First-principles data

Within PET-MAD-S 1.6 (machine-learned potential), TaCu$_{3}$As$_{2}$I$_{2}$ (space group Cmm2, No. 35) (biaxial ε$_{∥}$ = +0.75%, (010) plane) is found to have a strain energy per atom of 0.569 meV per atom and an average in-plane stress (σ$_{xx}$ + σ$_{yy}$)/2 (tensile > 0) of 0.459 GPa.
Within PBE0@PBE, baddeleyite (ZrO$_{2}$) (biaxial ε$_{∥}$ = +1.6%, (010) plane) is found to have a calculated E$_{gap}$ of 6.41 eV. Experiment gives unstrained ZrO2 (P21/c) a band gap of 5.5 eV.
ordered InGa$_{0.5}$Al$_{0.5}$Se$_{3}$ (space group R3, No. 146) (uniaxially strained by -1.5% along [11-20]) was studied in r2SCAN (remark: doubtful: the k-mesh, or the interpolation on it, may be too coarse), where its DOS near E$_{F}$ (about ±0.2 eV) equals 0.008 states/eV per atom.
ordered Cd$_{0.8}$Zn$_{0.2}$Se (space group I-4m2, No. 119) (uniaxially strained by +1.6% along [001]) was studied in HSEsol, where its calculated smallest direct gap equals 1.435 eV.
A two-dimensional structure of PtHfSSe$_{3}$ was studied in PBEsol (remark: doubtful), where its E$_{vac}$ − E$_{CBM}$ equals 4.90 eV.
Within PBE, Sr3MgNb2O9 (space group P-3m1) is found to have an elastic constant C$_{33}$ of 248.1 GPa, an elastic constant C$_{44}$ of 72.27 GPa, a Voigt-Reuss-Hill Poisson ratio ν$_{VRH}$ of 0.259, an aggregate compressional wave velocity V$_{P}$ of 6.781 km s⁻¹, a polycrystalline shear wave velocity of 3.866 km s⁻¹ and a Debye temperature from elastic constants of 541.8 K.
Mg2SeTe (space group Pmn21) was studied in PBEsol+D3, where its effective mass of electrons equals 0.18 m_0.
Ba$_{2}$PSbO$_{6}$ (space group Fm-3m, No. 225) was studied in HSE06@PBE, where its calculated E$_{gap}$ equals 2.91 eV.
Within PBEsol, AlMo (space group Cmme, No. 67) is found to have a volume of 15.4 Å^3/atom.
W$_{3}$Ti$_{3}$Nb$_{2}$N$_{8}$ (space group P3m1, No. 156) (biaxial ε$_{∥}$ = +2%, (0001) plane) was studied in r2SCAN, where its DOS near E$_{F}$ (about ±0.4 eV) equals 0.335 states/eV per atom, its strain energy per atom equals 17.68 meV per atom and its average in-plane stress (σ$_{xx}$ + σ$_{yy}$)/2 (tensile > 0) equals 13.79 GPa.
Within PBEsol+D3(BJ)+U, Cu$_{2}$Mg$_{3}$O$_{5}$ (space group Immm, No. 71) is found to have a magnetization M of 0.20 μB per atom.
Within LDA, FePd$_{3}$ (space group Pm-3m, No. 221) (keeping the Ni$_{3}$Fe lattice) is found to have a calculated E$_{gap}$ of 0.00 eV. As measured, unstrained FePd3 (Fm-3m) has a band gap of 0 eV (a metal, no gap).
ordered Si$_{0.875}$Ge$_{0.125}$ (space group Cm, No. 8) was studied in HSE06@PBE, where its calculated smallest direct gap equals 1.237 eV.
Within PBE+D3(BJ), bismuthinite (Bi2S3) (space group Pnma) (on the lattice of Bi2Se3) is found to have a mean nearest-neighbour distance of 2.660 Å and a S-site bond distance averaged over the first neighbor shell of 2.711 Å.
Within LDA, Hf2Pb3C3Sn2 (space group R3m) (at 6 GPa) is found to have a cell parameter a of 3.379 Å, a lattice constant c of 58.30 Å, a mass per unit volume of 10.82 g/cc, a mean nearest-neighbour distance of 2.338 Å, a shortest bond length from Pb to its first coordination sphere of 2.157 Å and a maximum first-shell bond length around lead of 2.217 Å.
Within PET-MAD-S 1.6+D3(BJ) (machine-learned potential), zinc-blende CdS (space group F-43m) (+0.75% biaxial strain in the (111) plane) is found to have a strain energy per atom of 0.899 meV per atom and an average in-plane stress (σ$_{xx}$ + σ$_{yy}$)/2 (tensile > 0) of 0.717 GPa.
Within PBE, ordered GaP$_{0.5}$As$_{0.5}$ (space group Ima2, No. 46) (remark: doubtful: it includes the strain energy of another functional's geometry) is found to have a total-energy difference E − E(ordered R3m) of -1.054 meV per atom.
ordered W$_{0.75}$Mo$_{0.25}$S$_{2}$ (space group Pmm2, No. 25) was studied in rev-vdW-DF2 (remark: doubtful), where its effective mass of electrons equals 0.62 m_0.
Ba3SSe2 (space group P-6m2) was studied in PBE, where its VRH shear modulus G equals 19.95 GPa, its modulus of elasticity (Hill average) equals 50.65 GPa, its elastic constant C$_{11}$ equals 59.22 GPa, its elastic constant C$_{12}$ equals 25.14 GPa and its elastic constant C$_{13}$ equals 21.76 GPa.
BAl$_{7}$N$_{8}$ (space group Cm, No. 8) was studied in PBEsol, where its hole conductivity effective mass (directional harmonic mean) equals 0.818 m_0.
CrAuF$_{4}$ (space group P2$_{1}$/m, No. 11) was studied in PBE+U, where its enthalpy of formation equals -2.07 eV/atom.
ordered Mg$_{0.4}$Zn$_{0.6}$O (space group R3m, No. 160) (-3% axial strain along [0001] at fixed cross-section) was studied in PBE, where its calculated smallest direct gap equals 1.415 eV. In the lab, Mg0.4Zn0.6O (alloy, wurtzite, P63mc) shows an optical gap of 4.35 eV (film, 298 K, approximate, excitonic absorption edge, barrier layers, optical transmittance).
Within MACE-MPA-0 (machine-learned potential), GaIn$_{2}$As$_{3}$ (space group I-4m2, No. 119) (remark: without LO-TO splitting) is found to have a top zone-centre optical mode of 225 cm^-1.
Within LDA, Co$_{2}$LaAs$_{2}$ (space group I4/mmm, No. 139) (biaxial ε$_{∥}$ = +1.5%, (001) plane) (remark: doubtful: it includes the strain energy of another functional's geometry) is found to have a strain energy per atom of 10.97 meV per atom.